DFT results

compound & space group & case & expt. & theory & remark & result \\
\hline
TiVW6 & P4/mmm & - & - & DFT-r2SCAN & doubtful: the average over energy may be far from the value at the Fermi level itself, and can even change the other way & density of states within about 0.2 eV of the Fermi level 0.559 states/eV per atom \\
Mg$_{2}$YAg$_{3}$ & P4/mmm & - & - & DFT (LDA) & - & density of states within about 0.2 eV of the Fermi level 0.519 states/eV per atom \\
MgLaSn & P4/nmm & - & - & DFT-r2SCAN & - & density of states within about 0.2 eV of the Fermi level 0.859 states/eV per atom; Drude plasma energy (mean over directions) 2.583 eV; Drude plasma energy (in the basal plane) 2.772 eV; Drude plasma energy (along c) 2.158 eV; resistivity times mean free path, ρλ (mean over directions) 24.50 10⁻¹⁶ Ω m²; resistivity times mean free path, ρλ (in the basal plane) 21.98 10⁻¹⁶ Ω m² \\
Pt$_{2}$CuAl & P4/mmm & - & - & DFT-r2SCAN & - & density of states within about 0.2 eV of the Fermi level 0.182 states/eV per atom; mean Fermi velocity 6.454 10⁵ m/s \\
In & I4/mmm & - & plasma energy = 10.9 eV (unrestricted Drude plus two-Lorentz fit) & DFT-r2SCAN & - & density of states within about 0.2 eV of the Fermi level 0.395 states/eV per atom; mean Fermi velocity 16.76 10⁵ m/s; Drude plasma energy (mean over directions) 10.61 eV; Drude plasma energy (in the basal plane) 10.55 eV; Drude plasma energy (along c) 10.73 eV; resistivity times mean free path, ρλ (mean over directions) 7.463 10⁻¹⁶ Ω m² \\
Zn$_{3}$Ga & I4/mmm & - & - & DFT (LDA) & - & density of states within about 0.2 eV of the Fermi level 0.291 states/eV per atom; mean Fermi velocity 14.14 10⁵ m/s \\
CoSn$_{2}$ & Fm$\bar{3}$m & under biaxial strain of +1% in the (001) plane & - & SCAN+rVV10 & - & density of states within about 0.2 eV of the Fermi level 0.555 states/eV per atom; mean Fermi velocity 5.873 10⁵ m/s; energy relative to the unstrained cell 3.337 meV/atom; mean in-plane stress, positive in tension 1.972 GPa \\
W$_{3}$VCN & Imm2 & - & - & r²SCAN-L & - & density of states within about 0.2 eV of the Fermi level 0.400 states/eV per atom \\
AuSnSb$_{2}$ & Cmmm & 0.5 GPa & - & DFT-HSE06 & doubtful & density of states within about 0.2 eV of the Fermi level 0.410 states/eV per atom \\
TaHfSi & Fmmm & at the lattice parameters of TaNbSi & - & r²SCAN+SOC & - & density of states within about 0.2 eV of the Fermi level 0.497 states/eV per atom \\
Ti$_{2}$CuAl$_{5}$ & P4/mmm & - & - & DFT-r2SCAN & - & density of states within about 0.2 eV of the Fermi level 0.866 states/eV per atom \\
Ti$_{4}$C$_{2}$AsSe & P$\bar{6}$m2 & - & - & AM05 & - & density of states within about 0.2 eV of the Fermi level 0.454 states/eV per atom \\